crystal  symmetry  system  observed  theory  remark  result
massicot (PbO)  -  -  -  r2SCAN+rVV10  -  longest O bond length in the first coordination shell 2.464 Å
AlAu₂Zr  Fm3̄m  -  -  WC  -  mean density of states in a window of roughly ±0.2 eV centred on EF 0.348 states/eV per atom; mean Fermi velocity ⟨vF⟩ 6.952 10⁵ m/s
AuScO₂  R3̄m  ε_biax = +1% in the (0001) plane  -  HSE06  -  calculated direct gap Eg,dir 3.068 eV
3R-MoSe₂  -  uniaxially strained by -2% along [112̄0]  unstrained MoSe2 (P63/mmc): smallest direct gap = 1.57 eV (300 K, A exciton transition energy, exciton binding not added)  rVV10  -  calculated direct gap Eg,dir 1.432 eV
NbMoPd  P4/nmm  +2% biaxial strain in the (001) plane, other dimensions held  -  r2SCAN  -  mean density of states in a window of roughly ±0.2 eV centred on EF 0.652 states/eV per atom; strain energy 19.53 meV atom⁻¹; average in-plane normal stress (+ tensile, − compressive) 9.246 GPa
PtTa  Amm2  -  PtTa (phase not stated): band gap = 0 eV (a metal, no gap)  r2SCAN  -  calculated Eg 0.00 eV
Bi₂As₂STe₅  R3m  in the unit cell of Bi₂Sb₂STe₅  -  HISS  -  calculated direct gap Eg,dir 0.886 eV
In₂NiIrMg₄  P6̄m2  -  -  optB88-vdW  -  mean density of states in a window of roughly ±0.2 eV centred on EF 0.544 states/eV per atom
Sn₃Ge₃Pb₄  R3m  -  -  PET-OMat-S (machine-learned potential)  -  bulk modulus 34 GPa
Zr4MgSn  I422  -  -  PET-OMat-S (machine-learned potential)  without LO-TO splitting  ω_max(Γ) 335 cm⁻¹
Al2PNbO8  Cmmm  -  -  SevenNet-l3i5 (machine-learned potential)  -  isotropic shear modulus μ (Hill approximation) 130.0 GPa; VRH Young's modulus 322.0 GPa; ν (Hill average) 0.239; isotropic aggregate VP 9.184 km s⁻¹; polycrystalline transverse sound velocity 5.380 km s⁻¹; Debye temperature derived from elastic moduli 840.8 K
RuRh4Ga5  P4/mmm  -  -  r2SCAN+rVV10  -  ΔHf -0.69 eV/atom
ceria (CeO2)  Fm-3m  +4.5% shear strain between [001] and [110]  unstrained CeO2 (cubic fluorite, Fm-3m): highest zone-centre phonon = 464 cm⁻¹ (ceramic, 300 K, Raman scattering)  PBEsol+D4  without LO-TO splitting  ω_max(Γ) 442 cm⁻¹
NiAs-type TiSe  P63/mmc  +1% biaxial strain in the (11-20) plane  -  PBEsol  -  mean density of states in a window of roughly ±0.2 eV centred on EF 0.543 states/eV per atom; strain energy 2.438 meV atom⁻¹; average in-plane normal stress (+ tensile, − compressive) 2.420 GPa
Zn₂Hg₂Se₃S  C2  -  -  PBEsol  -  average volume per atom 24.4 Å3/atom
AgScBaTeSe₂  Cmc2₁  -  -  PBEsol  -  average volume per atom 26.0 Å3/atom
Sc₄AsN₃  Pm3̄m  -  -  LDA  doubtful: it includes the strain energy of another functional's geometry  ΔHf -1.61 eV/atom
8H-ZnS  -  -  band gap = 3.83 eV (8H)  HSE06  -  calculated direct gap Eg,dir 3.308 eV
NiBiIn4  P4/mmm  -  -  BEEF-vdW  -  calculated Eg 0.00 eV
BiLaNa₂S₄  P2/m  -  -  PBEsol  -  average volume per atom 24.1 Å3/atom
Sn₅GeSi₃C  Cm  P = 0.5 GPa  -  PET-MAD-S 1.6 (machine-learned potential)  -  min. optical phonon freq. at Γ (imag. as negative) 51.54 cm⁻¹
Sn₃Ga₄GeSe₄  Cm  -  -  LDA  -  mean density of states in a window of roughly ±0.4 eV centred on EF 0.219 states/eV per atom
PbSn₈Si  I4̄  in the unit cell of Sn₈GeSi  -  MS-B86bl  -  mean density of states in a window of roughly ±0.2 eV centred on EF 0.033 states/eV per atom
SnSi₅  I4̄m2  -  -  HSE06  -  average electron effective mass 0.28 m0